We ran BEEF-vdW on F_O (site 1 of 4) in CuZnP2O7 in C2, monoclinic (1 in 28) (remark: doubtful: the cell's symmetry or starting geometry may have kept it from a lower structure) and found that its highest spin moment of any atom is 0.547 μB.

We ran MS1 on IrPdPtAgO6 in R3 and found that its enthalpy of formation is -0.31 eV per atom.

When undoped Ag3PS4 (Pmn21) is measured, the optical gap is 2.43 eV (at room temperature, by diffuse reflectance). We ran DD-PBE0 on Zr_Ag (site 1 of 2) in Ag3PS4 (silver orthothiophosphate) in Pmn21, orthorhombic (1 in 12) and found that its calculated largest energy gap near the Fermi level is 0.922 eV, its calculated occupied-unoccupied gap is 0.922 eV, its total spin moment per cell is 1 μB and its highest spin moment of any atom is 0.292 μB.

When DyAl2Si2 in P-3m1 is calculated with r2SCAN meta-GGA (remark: not the ground state), the enthalpy of formation is -0.44 eV per atom.